compound, symmetry, system, functional, remark, theoretical direct band gap [eV], expt.
gamma-CsI3Pb, "Pnma, orthorhombic", -, "r2SCAN+rVV10, corrected for spin-orbit coupling", -, 0.98, -
BiITe, "P3m1, trigonal", structure from r2SCAN with the rVV10 vdW correction, GLLB-SC, -, 2.13, BiITe (P-3m1): band gap = 0.38 eV
TbInO3, P63cm, on the r2SCAN structure, LC-ωPBE, 4f levels left out, 9.12, -
H4B2O4, P21/c, -, B3LYP, it relaxed far from the starting structure, 7.01, -
Eu3In2P4, Pnnm, -, r2SCAN0, -, 1.33, "band gap = 0.5 eV (approximate, from ln rho = Eg/2kT fit over 130-300 K, resistivity vs temperature)"
AlO8Te2V, "P2_1/c, monoclinic", -, DFT-PBE, -, 2.79, band gap = 2.9 eV (UV-vis diffuse reflectance)
CsCl-type CsI, "Pm-3m, cubic", structure from r2SCAN with the rVV10 vdW correction, "G₀W₀@r2SCAN, plus r2SCAN's shift by spin-orbit coupling", -, 6.09, "band gap = 6.1 eV (300 K, Tl-activated scintillator)"
BiP2S7Tl2, "C2/c, monoclinic", -, DFT (LDA), -, 1.91, -